formula & space group & system & functional & remark & result & lab value \\
\hline
ordered GaP₀.₇₅Sb₀.₂₅ & #156 & - & SCAN & doubtful: it includes the strain energy of another functional's geometry & heat of formation -0.3 eV atom⁻¹ & - \\
MgCuInTe2S & Cm & - & PBEsol & - & polycrystalline shear modulus in the Voigt-Reuss-Hill approximation 17.89 GPa; Young's modulus (Voigt–Reuss–Hill average) 48.01 GPa; maximum phonon frequency at Γ (simulation cell) 325.5 1/cm; mixing energy relative to MgCuInTe₃ and MgCuInS₃ in the Cm structure 33.85 meV per atom; polycrystalline Poisson's ratio ν (Hill average) 0.342; polycrystalline P-wave velocity 3.879 km/s & - \\
ZnPtBaGe₂ & #119 & - & PBEsol & without LO-TO splitting & ω_max(Γ) 196 1/cm & - \\
Zn₄MgSe₃Te₂ & #8 & - & PBEsol & without LO-TO splitting & ω_max(Γ) 291 1/cm & - \\
Cd₄Sn₂SeTe₅ & #156 & - & LDA & doubtful: it includes the strain energy of another functional's geometry & heat of formation -0.3 eV atom⁻¹ & - \\
VCr7 & Pm-3 & - & PBEsol & - & computed band gap 0.0 eV & - \\
MnO & F-43m & - & LDA & - & volume 11 Å^3/atom & MnO (Fm-3m): volume 11.02 Å³/atom (diffraction) \\
La₄Se₃SF₄ & #42 & - & r2SCAN+D3(BJ) & doubtful: it includes the strain energy of another functional's geometry & mixing energy relative to LaSF and LaSeF in the P-6m2 structure 4.656 meV per atom & - \\
CdSrCs₂Br₆ & #225 & - & mBEEF & - & volume 39 Å^3/atom & - \\
SrNaAt₃ & #194 & pressure: 3 GPa & PBEsol & without LO-TO splitting & ω_max(Γ) 195 1/cm & - \\
γ-Si₃N₄ & - & +3.6% [001]/[110] shear strain & r2SCAN+D3(BJ) & - & lowest optical phonon frequency at Γ (imaginary shown as negative) 316.6 1/cm; mean clamped-ion dielectric constant 4.889; static refractive index n(0) averaged over directions 2.211 & unstrained Si3N4 (P63/m): electronic permittivity 4; unstrained Si3N4 (α, P31c): refractive index 2.1 (single crystal) \\
Zn₂PtTa & #99 & - & HSE06 & - & computed band gap 0.0 eV & - \\
SnHgAu₂Te₄ & #121 & - & PBEsol & without LO-TO splitting & ω_max(Γ) 169 1/cm & - \\
In₆P₂As₃Sb & #25 & - & PET-OMAD-S+D3(BJ) (machine-learned potential) & - & K_0 59 GPa & - \\
RbKAsOF₅ & #44 & - & SevenNet-0+D3(BJ) (machine-learned potential) & - & Debye temperature Θ_D from the average sound velocity 201.2 K & - \\
HfGeO₄ & #65 & - & LDA & - & average electron effective mass 0.36 m₀ & - \\
CdLi₂SiSe₄ & #121 & - & rSCAN & doubtful: it includes the strain energy of another functional's geometry & heat of formation -1.0 eV atom⁻¹ & - \\
Ga₂InSbAs₄ & #25 & - & HSE06 & - & computed band gap 0.0 eV & - \\
IrHf & #123 & at the lattice parameters of NbIr & HSE06 & - & N(E) within ~0.2 eV of E_F 0.548 states/eV per atom; avg. Fermi velocity v_F 7.962 10⁵ m/s & - \\
SnCoMn₂ & #216 & - & HSE03 & - & computed band gap 0.0 eV & - \\
InAgPdPt & #47 & - & HSE06 & - & heat of formation -0.5 eV atom⁻¹ & - \\
Bi₄Se₄Br₃Cl & #8 & - & LDA & without LO-TO splitting & ω_max(Γ) 200 1/cm & - \\
Ga₂In₃P₄Sb & #160 & -0.8% biaxial strain parallel to (0001) & r2SCAN+D4 & - & volume 25 Å^3/atom & - \\
LiNbS3 & R3c & - & r²SCAN & doubtful & mean clamped-ion dielectric constant 11.84; static refractive index n(0) averaged over directions 3.441 & - \\
Ni₅Mn & #65 & - & r²SCAN & - & heat of formation -0.1 eV atom⁻¹ & - \\
CuScO₂ & #12 & - & CAM-B3LYP & - & onset energy of strong light absorption (abs. coeff. 10/μm) 6.849 eV; reflectance (589 nm) 9.937 %; 589 nm refractive index 1.921; 589 nm extinction coefficient 0.000; 193 nm refractive index 2.429; 193 nm extinction coefficient 0.000 & - \\
Tl₂RbGd₃S₆ & #12 & - & v2-sregTM & - & computed band gap 1.4 eV & - \\
BiSnAg & #216 & - & LDA & - & N(E) within ~0.2 eV of E_F 0.345 states/eV per atom; avg. Fermi velocity v_F 6.279 10⁵ m/s; polycrystalline shear modulus in the Voigt-Reuss-Hill approximation 7.55 GPa; Young's modulus (Voigt–Reuss–Hill average) 21.88 GPa; c11 95.60 GPa; c12 59.20 GPa & - \\
Al₄GaP₂As₃ & #44 & - & r²SCAN & doubtful & average electron effective mass 0.38 m₀ & - \\
Pt₂KSe₃ & #166 & - & Hartree-Fock & doubtful: it relaxed to a cell whose proportions differ from the given one's by over 8% & volume 28 Å^3/atom & - \\
Hf2CGe & R3m & - & PBEsol & - & lowest optical phonon frequency at Γ (imaginary shown as negative) 101.4 1/cm; phonon resistivity ρ_ph perpendicular to c at T = 300 K 17.94 micro-ohm cm; phonon resistivity ρ_ph parallel to c at T = 300 K 30.13 micro-ohm cm; electron-phonon coupling strength λ 0.460; electronic mean free path at T = 300 K 6.260 nm & - \\
ZrNa₂Cl₆ & #148 & - & HSE06+D3 & - & lowest optical phonon frequency at Γ (imaginary shown as negative) 41.50 1/cm & - \\